DFT results

Task: estimate the r2SCAN result for CrVON [Pmm2, No. 25].
Answer: calculated Eg 0.00 eV

Task: estimate the r2SCAN result for Hf4C3S [P6_3/mmc, No. 194].
Answer: calculated Eg 0.00 eV

Task: estimate the HSE06 result for zinc-blende beryllium polonide.
Answer: calculated Eg 2.24 eV

Q: What does HSE06 give for Cd2As3P [C2]?
A: The calculated Eg is 1.07 eV.

Q: What does r2SCAN give for LiFe2Ru6Al3 [Immm]?
A: The calculated Eg is 0.00 eV.

Q: What does HSE06 give for CdGeTe2 [Pnma, No. 62]?
A: The calculated Eg is 0.27 eV.

In experiments on Hg2GeTe4 (I-4), the band gap is 0.4 eV (polycrystal, Goldsmid-Sharp estimate from the measured Seebeck maximum).
Task: estimate the HSE06 result for Hg2GeTe4 [I-42m, No. 121].
Answer: calculated Eg 1.15 eV

Q: What does HSE06 give for WP6F18 [R-3, No. 148]?
A: The calculated Eg is 5.48 eV.

When Ca3N2 (α, anti-bixbyite, Ia-3) is measured, the band gap is 1.55 eV.
Task: estimate the HSE06 result for tricalcium dinitride (Ca3N2) [Pbca, No. 61].
Answer: calculated Eg 2.01 eV

Task: estimate the HSE06 result for Ag2MgGeS4 [I-4, No. 82].
Answer: calculated Eg 2.43 eV

Task: estimate the G0W0 with spin-orbit coupling result for hafnium zirconate (HfZrO4) [Pmma, No. 51].
Answer: calculated Eg 6.38 eV

When Ga2Te5 (I4/m) is measured, the smallest direct gap is 1.36 eV (film, optical absorption corrected for scattering).
Task: estimate the HSE06 result for Ga2Te5 [I4/m].
Answer: calculated Eg 1.52 eV

Q: What does r2SCAN give for Ba2PdV2O8 [C2/m, No. 12]?
A: The calculated Eg is 1.91 eV.

Q: What does r2SCAN give for B9C7N8 [R3m, No. 160]?
A: The calculated Eg is 0.00 eV.

Q: What does HSE06 give for La3BiThO4Te [P4/nmm, No. 129]?
A: The calculated Eg is 0.88 eV.

Task: estimate the HSE06 result for Hf3Zr3N8 [Pmmn, No. 59].
Answer: calculated Eg 0.73 eV